DFT results

With N12, we obtain for nickel iron zinc nitride (NiFe₂ZnN) (No. 123) a net spin moment of 0.68 μB per atom.
With WC, we obtain for magnesium zinc chloride (MgZnCl₄) (No. 82) (remark: doubtful: it includes the strain energy of another functional's geometry) a ZnCl₂–MgCl₂ mixing energy (I4̄2d endmembers as reference) of 1.388 meV/atom.
In the lab, MgSiO3 (Pbca) shows a volume of 10.40 Å³/atom (diffraction). Calculations on MgSiO3 (C2/m) with PET-MAD-S 1.6 (machine-learned potential) yield a cell volume per atom of 10.0 Å3/atom.
Calculations on tungsten dinitride (WN₂) (No. 187) (+1.2% (101̄0) biaxial strain) with PBEsol yield a strain energy of 7.395 meV/atom and an average in-plane stress (tensile positive) of 10.30 GPa.
In experiments on unstrained TiSi2 (Fddd), the volume is 14.14 Å³/atom (diffraction). Calculations on C49 TiSi2 (Cmcm) (+2% biaxial strain in the (100) plane) with AM05 yield a cell volume per atom of 14.2 Å3/atom.
Calculations on Ti2Ta2SeS (Imma) with BEEF-vdW yield a heat of formation of -0.82 eV/atom.
With r2SCAN, we obtain for Au2CuZn (P4/mmm) an electronic density of states near the Fermi level (within about 0.2 eV) of 0.264 states/eV per atom.
Calculations on yttrium(III) selenide (Y₂Se₃) (No. 12) (-1.5% (001) biaxial strain) with HSE06 yield a cell volume per atom of 28.3 Å3/atom.
With PBEsol, we obtain for CuAgZnTiS₄ (No. 82) a cell volume per atom of 19.6 Å3/atom.
Calculations on InAu2AsS4 (P1) (at 4 GPa) with PBEsol (remark: doubtful) yield a lattice constant b of 5.965 Å and a volume strain ε_V of -16.59 %.
With PBEsol, we obtain for Ti₃Al₅ intermetallic (No. 25) (lattice parameters set to Cu₃Al₅ values) an electronic density of states near the Fermi level (within about 0.2 eV) of 0.861 states/eV per atom.
With HSE06, we obtain for TaRuNiCu intermetallic (No. 47) a calculated VBM–CBM gap of 0.00 eV.
With PET-OMat-S (machine-learned potential), we obtain for Ta₂BeNb₃ intermetallic (No. 166) (remark: without LO-TO splitting) a highest optical phonon frequency at Γ of 594 cm-1.
With MS-B86bl, we obtain for ZrRhPtAu intermetallic (No. 47) a cell volume per atom of 16.2 Å3/atom.
Experimentally, unstrained SiC (4H) has a band gap of 3.2 eV (approximate value). Calculations on 27R-silicon carbide (No. 160) (under uniaxial strain of -2% in the [0001] direction) with DD-r2SCANH yield a calculated VBM–CBM gap of 3.16 eV.
Calculations on CV₂ (No. 164) (under uniaxial strain of +3% in the [0001] direction) with HSE06 (remark: without LO-TO splitting) yield a highest optical phonon frequency at Γ of 698 cm-1.